First-principles data

Q: What does r2SCAN give for Sc2Ti2N3 (space group P-1)?
A: The lattice constant a is 3.127 Å, the b is 5.281 Å and the lattice constant c is 5.493 Å.

Task: estimate the r2SCAN result for La₈Ge₅Sn (space group I4̄).
Answer: lattice constant a 9.479 Å and lattice constant c 9.467 Å

Q: What does r2SCAN give for the Mg-Pd-Au compound MgPd₃Au₃ (space group P6₃/m)?
A: The lattice constant a is 7.468 Å, the lattice constant c is 4.715 Å, the density is 13.63 g/cm^3, the mean nearest-neighbour (NN) spacing is 2.771 Å and the min. internuclear distance is 2.770 Å.

Task: estimate the r2SCAN result for Ti₃Ta₃Ge₄ (titanium tantalum germanide) (space group C2).
Answer: lattice constant a 9.564 Å, b 9.642 Å and lattice constant c 3.495 Å

Task: estimate the r2SCAN result for SrCsSbBr₆ (space group P312).
Answer: lattice constant a 7.650 Å, lattice constant c 7.896 Å, density 3.410 g/cm^3, mean nearest-neighbour (NN) spacing 2.939 Å and min. internuclear distance 2.823 Å

Task: estimate the r2SCAN result for a zinc-on-boron substitution in RaB₂PbO₆ (space group R3̄) (site fraction 1/8).
Answer: lattice constant a 5.171 Å, lattice constant c 18.66 Å, mean dopant-site bond length (CN = 3) 1.914 Å and relative change in mean atomic volume 1.110 %

Q: What does r2SCAN give for a lead-on-arsenic substitution in Mn₃As (manganese arsenide) (space group P2₁/m) (site fraction 1/8)?
A: The lattice constant a is 3.911 Å, the b is 3.912 Å, the lattice constant c is 8.537 Å, the mean dopant-site bond length (CN = 9) is 2.824 Å and the relative change in mean atomic volume is 7.519 %.

Task: estimate the HSE06 result for a sulfur-on-oxygen substitution (next to 1 Ga and 2 Ta) in wolframite-type gallium orthotantalate (space group P2/c) (12.5% S doping).
Answer: lattice constant a 4.793 Å, b 5.877 Å, lattice constant c 5.053 Å, mean dopant-site bond length (CN = 3) 2.407 Å and relative change in mean atomic volume 11.02 %

Q: What does r2SCAN give for the Ca-In compound Ca₅In (space group P4/mmm)?
A: The lattice constant a is 3.871 Å and the lattice constant c is 15.26 Å.

Task: estimate the r2SCAN result for L12 TaIr3 (space group Pm-3m).
Answer: lattice constant a 3.905 Å, density 21.13 g/cm^3, mean nearest-neighbour (NN) spacing 2.761 Å and mean Ta–neighbor distance (12 nearest neighbors) 2.761 Å
In the lab, TaIr3 (Pm-3m) shows a = 3.886 Å (diffraction) and a density of 20.6 g/cm³ (approximate).

Q: What does r2SCAN give for a tellurium-on-arsenic substitution (site 2 of 2) in In₇P₃As₄ (space group R3) (site fraction 1/8)?
A: The lattice constant a is 11.40 Å, the lattice constant c is 10.51 Å, the mean dopant-site bond length (CN = 4) is 2.895 Å and the relative change in mean atomic volume is 3.075 %.

Q: What does r2SCAN give for Cu substituting for Zn in Mg2Zn3Al (space group R-3m) (1 in 12)?
A: The lattice constant a is 5.186 Å, the lattice constant c is 12.70 Å, the mean dopant-site bond length (CN = 6) is 2.545 Å and the relative change in mean atomic volume is -1.296 %.

Task: estimate the PBEsol result for the Ru-Co compound Ru₃Co (space group P6₃/mmc).
Answer: lattice constant a 5.266 Å, lattice constant c 4.162 Å, density 12.04 g/cm^3, mean nearest-neighbour (NN) spacing 2.558 Å and min. internuclear distance 2.558 Å

Task: estimate the r2SCAN result for the Nb-W-Mo compound NbWMo₂ (space group Fm3̄m).
Answer: lattice constant a 6.372 Å

Task: estimate the r2SCAN result for a phosphorus-on-oxygen substitution (site 4 of 4) in Cu₂InGaO₄ (copper indium gallium oxide) (space group Imm2) (site fraction 1/16).
Answer: lattice constant a 3.174 Å, b 23.36 Å, lattice constant c 5.504 Å, mean dopant-site bond length (CN = 4) 2.281 Å and relative change in mean atomic volume 4.049 %

Q: What does r2SCAN give for the Mg-Ni-In compound Mg₃Ni₂In₂ (space group R3̄m)?
A: The lattice constant a is 4.504 Å and the lattice constant c is 21.02 Å.